tetragonal RbMnBi (P4/nmm)
functional: LAK
maximum atom-resolved spin moment: 4.361 Bohr magnetons
experiment: ordered moment 4.24 μB (powder, for Mn, 4.2 K, neutron diffraction)

cubic ordered Mg0.75Zn0.25O (Pm-3m), +1.5% [001]/[110] shear strain
functional: rigid-ion Morse (force field)
energy relative to the unstrained structure: 0.723 meV per atom
shearing stress: 1.641 GPa

trigonal AgNaClBr (P3m1)
functional: PBEsol
V/N: 29.1 Å³ per atom

rhombohedral Fe3Al3Se4O4 (R3m)
functional: PET-OMat-S (machine-learned potential)
lowest q = 0 optical phonon frequency ν_opt (minus sign if imaginary): -121.1 1/cm

rhombohedral ordered In0.8Al0.2Sb (R3m)
functional: SevenNet-l3i5 (machine-learned potential)
lowest q = 0 optical phonon frequency ν_opt (minus sign if imaginary): 21.32 1/cm

monoclinic ordered Ta1.5Nb0.5C (Pm)
functional: WC
remark: doubtful: it includes the strain energy of another functional's geometry
energy difference ΔE with respect to the P2/m ordered configuration: -0.748 meV per atom

AgGaSeTe (Cc), +2.4% biaxial strain in the (001) plane, other dimensions held
functional: GLLB-SC
hole effective mass (harmonic mean over directions): 0.144 m₀

monoclinic PdNiSi2 (P21/m), +0.75% equibiaxial strain in (001)
functional: PET-MAD-S 1.6 (machine-learned potential)
V/N: 13.5 Å³ per atom